Calculated properties

Formula & Symmetry & Theory & V/N [Å3/atom] & observed \\
\hline
Y4CoIn & C2/c, no. 15 & r²SCAN & 27.4 & - \\
NaTlSnBr6 & P-31c, no. 163 & r²SCAN+rVV10 & 34.1 & - \\
Ca3Cu2Si4 & C2/m, no. 12 & r²SCAN & 20.2 & - \\
La3Pd6Ag2 & Im-3m & r²SCAN & 21.3 & - \\
Ba2MgPt4Ga3 & P-4m2, no. 115 & r²SCAN & 21.3 & - \\
Y2RuSn2 & C2/m & r²SCAN & 24.2 & - \\
Zr5FePb3 & P63/mcm, no. 193 & r²SCAN & 22.0 & - \\
MnHP2O7 & P21/c, no. 14 & r²SCAN+U & 11.2 & volume = 11.04 Å³/atom (diffraction) \\
CaGeTe2 & R-3m, no. 166 & r²SCAN+rVV10 & 29.4 & - \\
C13H8Br2O & Ccc2 & r²SCAN+rVV10 & 11.6 & volume = 12.03 Å³/atom (103 K, diffraction) \\
Sc6AgIn5 & P2/m, no. 10 & r²SCAN & 22.0 & - \\
Y2Cu7 & R-3m & r²SCAN & 15.2 & - \\
Sc14MgZr & Amm2 & r²SCAN & 24.6 & - \\
Pd8Ge2S & C2/m, no. 12 & r²SCAN & 15.0 & - \\
La4Ag3Au2 & P-3m1, no. 164 & r²SCAN & 25.9 & - \\
Ca2CuF6 & P42/mnm, no. 136 & r²SCAN & 14.1 & - \\